Simulation summary

With PBE, we obtain for delafossite CuGaO2 (space group R-3m) a calculated direct band gap of 1.47 eV. Experiment gives CuGaO2 (Pna21) a band gap of 1.47 eV (powder, diffuse reflectance absorption edge).
Calculations on CaPb2I6 (space group R-3) with vdW-DF-cx yield an average volume per atom of 41.1 A^3/atom.